DFT results

crystal & space group & case & functional & remark & result & experiment \\
\hline
monoclinic MgAgSe$_{2}$O$_{6}$ & C2/m & +1.2% [100] uniaxial strain & GGA-PBEsol & - & wavenumber of the lowest-lying optical phonon at the Brillouin zone centre (negative if imaginary) 98.67 1/cm & - \\
rhombohedral CaNi$_{4}$O$_{8}$ & R$\bar{3}$m & - & DFT-LDA & - & magnetic moment 0.13 μB/atom & - \\
cubic Sr$_{2}$AgAs & Fm$\bar{3}$m & - & HLE16 & - & directionally averaged hole effective mass (harmonic mean) 0.162 mₑ & - \\
hexagonal TiNi$_{2}$Ge & P6$_{3}$/mmc & - & GGA-PBEsol & - & ρ(300 K) 36.8 μΩ-cm & - \\
hafnon (hafnium(IV) silicate) & - & - & r²SCAN & - & wavenumber of the lowest-lying optical phonon at the Brillouin zone centre (negative if imaginary) 144.5 1/cm; lattice thermal conductivity (κ$_{xx}$ + κ$_{yy}$ + κ$_{zz}$)/3 at 300 K 20.03 W/m·K; κ$_{L}$ perpendicular to c at 300 K 19.41 W/m·K; phonon thermal conductivity along the c-axis at 300 K 21.27 W/m·K; lattice thermal conductivity (κ$_{xx}$ + κ$_{yy}$ + κ$_{zz}$)/3 at 300 K with one isotope per element 20.17 W/m·K & thermal conductivity 11 W/(m K) (polycrystal, 295 K), thermal conductivity 13.3 W/(m K) (polycrystal, 97.6% dense, 303 K, laser flash and hot disk) \\
ZnHfO3 & R-3 & - & GGA-PBEsol & - & arithmetic mean of the Voigt and Reuss shear moduli 39.82 GPa; Young's modulus (Voigt–Reuss–Hill average) 110.8 GPa; C$_{11}$ 298.6 GPa; C$_{12}$ 167.6 GPa; C$_{13}$ 101.2 GPa & - \\
Hf2S3Se & Pm & - & r²SCAN+rVV10 & without LO-TO splitting & highest Γ-point phonon frequency 325 1/cm & - \\
cubic TaPt$_{3}$ & Pm$\bar{3}$m & in the unit cell of TaRu$_{3}$ & r²SCAN & - & electron-phonon mass enhancement parameter λ 0.868; electron mean free path at 300 K 2.091 nm & - \\
In3GaP3As & R3m & - & r²SCAN & - & wavenumber of the lowest-lying optical phonon at the Brillouin zone centre (negative if imaginary) 41.42 1/cm & - \\
cubic Y$_{3}$InO & Pm$\bar{3}$m & - & GGA-PBEsol & - & heat of formation -1.54 eV/atom & - \\
orthorhombic Nb$_{3}$Fe$_{3}$Ni$_{3}$In$_{2}$Ga & Imm2 & - & GGA-PBEsol & - & magnetic moment 0.41 μB/atom & - \\
MgZnGeSe3S & P1 & - & r²SCAN & - & heat of formation -0.81 eV/atom & - \\
tetragonal Zr$_{4}$Hf$_{4}$SiGe$_{3}$ & I4mm & - & N12-SX & - & DOS near E$_{F}$ (about ±0.4 eV) 0.497 states/eV per atom & - \\
orthorhombic Al$_{6}$NP$_{5}$ & Pmm2 & - & GGA-PBEsol & - & arithmetic mean of the Voigt and Reuss shear moduli 49.77 GPa; Young's modulus (Voigt–Reuss–Hill average) 127.0 GPa; Poisson's ratio (Voigt–Reuss–Hill average) 0.276; empirical-model Hv 7.516 GPa; longitudinal wave speed c$_{L}$ in a polycrystal 8.043 km s⁻¹ & - \\
monoclinic MoTlOCl$_{4}$ & C2 & (100) plane strained biaxially by +0.75% & optB86b-vdW+U & - & maximum atom-resolved spin moment 0.935 μ_B & - \\
rhombohedral InAlSe$_{3}$ & R3c & - & r²SCAN & - & directionally averaged hole effective mass (harmonic mean) 0.541 mₑ; arithmetic mean of the Voigt and Reuss shear moduli 30.37 GPa; Young's modulus (Voigt–Reuss–Hill average) 79.94 GPa; C$_{11}$ 124.8 GPa; C$_{12}$ 60.70 GPa & - \\
tetragonal ZrVRu$_{2}$ & P4/mmm & - & PET-OMat-S (machine-learned potential) & - & arithmetic mean of the Voigt and Reuss shear moduli 57.17 GPa; Young's modulus (Voigt–Reuss–Hill average) 156.4 GPa; C$_{11}$ 329.7 GPa; C$_{12}$ 112.5 GPa; C$_{13}$ 162.3 GPa; C$_{33}$ 242.7 GPa & - \\
tetragonal PdIn$_{2}$ & I4/mcm & - & GGA-PBEsol & doubtful & DOS near E$_{F}$ (about ±0.2 eV) 0.370 states/eV per atom & - \\
CaZnSi3 & I4mm & - & r²SCAN+SOC & - & volume per atom 18.3 Å^3/atom & - \\
monoclinic Ba$_{3}$SrPb$_{2}$S$_{8}$ & C2 & - & r²SCAN+SOC & - & volume per atom 30.3 Å^3/atom & - \\
monoclinic In$_{4}$Sn & C2/m & (001) plane strained biaxially by -0.75% & HSE & - & DOS near E$_{F}$ (about ±0.2 eV) 0.418 states/eV per atom; strain energy per atom 0.979 meV per atom; mean in-plane stress (negative in compression) -0.811 GPa & - \\
CaTlO6Br & P312 & on the lattice of CaTlO6I & RS-DDH+SOC & - & calculated E$_{g}$^dir 2.949 eV & - \\
chalcopyrite copper aluminium disulphide & - & - & HISS & - & calculated E$_{g}$^dir 3.629 eV & band gap 3.46 eV (chalcopyrite) \\
tetragonal NaBa$_{2}$SbO & P4/mmm & - & MACE-MPA-0 (machine-learned potential) & - & arithmetic mean of the Voigt and Reuss shear moduli 25.99 GPa; Young's modulus (Voigt–Reuss–Hill average) 64.24 GPa; C$_{11}$ 79.35 GPa; C$_{12}$ 22.09 GPa; C$_{13}$ 24.65 GPa; C$_{33}$ 64.81 GPa & - \\